DFT-r2SCAN gives BiGa8As7 in F-43m, #216 (temp. 300 K) a κph of 18 W/m-K, a κ_lat without phonon-isotope scattering of 19 W/m-K, a lattice thermal conductivity including grain-boundary scattering (100 nm grains) of 8.2 W/m-K, a thermal diffusivity of the lattice of 11 mm²/s, a constant-volume volumetric heat capacity ρc_v of 1.63 MJ/(m³ K) and a heat-capacity-weighted anharmonic phonon linewidth as a percentage of frequency of 0.53.
DFT-r2SCAN predicts that CrAlMgS4 in Imma, #74 (temp. 600 K) has a phonon thermal conductivity along the a axis of 6.3 W/m-K, a b-direction phonon thermal conductivity kph of 7.5 W/m-K and a lattice thermal conductivity along the c axis of 6.8 W/m-K.
r2SCAN+rVV10 gives In2CuAgTe4 in I-42m, #121 (temp. 300 K) a κph of 3.0 W/m-K, a κ_lat without phonon-isotope scattering of 3.0 W/m-K, a lattice thermal conductivity including grain-boundary scattering (100 nm grains) of 1.6 W/m-K, a thermal diffusivity of the lattice of 2.4 mm²/s, a constant-volume volumetric heat capacity ρc_v of 1.28 MJ/(m³ K) and a heat-capacity-weighted anharmonic phonon linewidth as a percentage of frequency of 2.4.
r2SCAN+U gives CrCuO2 in P63/mmc, #194 (temp. 300 K) a phonon thermal conductivity along the a axis of 64 W/m-K, a b-direction phonon thermal conductivity kph of 64 W/m-K and a lattice thermal conductivity along the c axis of 88 W/m-K. Experimentally, CrCuO2 (R-3m) has a thermal conductivity of 5.5 W/(m K) (polycrystal, 300 K).
r2SCAN+rVV10 predicts that BaCsPS4 in Pnma, #62 (temp. 300 K) has a κph of 0.58 W/m-K, a κ_lat without phonon-isotope scattering of 0.58 W/m-K, a lattice thermal conductivity including grain-boundary scattering (100 nm grains) of 0.50 W/m-K, a thermal diffusivity of the lattice of 0.44 mm²/s, a constant-volume volumetric heat capacity ρc_v of 1.30 MJ/(m³ K) and a heat-capacity-weighted anharmonic phonon linewidth as a percentage of frequency of 4.2.
r2SCAN+U gives olivine-type NiLiAsO4 (temp. 300 K) a κph of 4.6 W/m-K, a κ_lat without phonon-isotope scattering of 4.7 W/m-K, a lattice thermal conductivity including grain-boundary scattering (100 nm grains) of 3.4 W/m-K, a thermal diffusivity of the lattice of 1.6 mm²/s, a constant-volume volumetric heat capacity ρc_v of 2.89 MJ/(m³ K) and a heat-capacity-weighted anharmonic phonon linewidth as a percentage of frequency of 4.5.
r2SCAN+U predicts that orthorhombic NiLi2O2 (temp. 300 K) has a phonon thermal conductivity along the a axis of 66 W/m-K, a b-direction phonon thermal conductivity kph of 17 W/m-K and a lattice thermal conductivity along the c axis of 23 W/m-K.
r2SCAN+rVV10 predicts that Sc2Te5O13 in P-1, #2 (temp. 600 K) has a κph of 1.4 W/m-K, a κ_lat without phonon-isotope scattering of 1.4 W/m-K, a lattice thermal conductivity including grain-boundary scattering (100 nm grains) of 1.3 W/m-K, a thermal diffusivity of the lattice of 0.51 mm²/s, a constant-volume volumetric heat capacity ρc_v of 2.75 MJ/(m³ K) and a heat-capacity-weighted anharmonic phonon linewidth as a percentage of frequency of 5.7.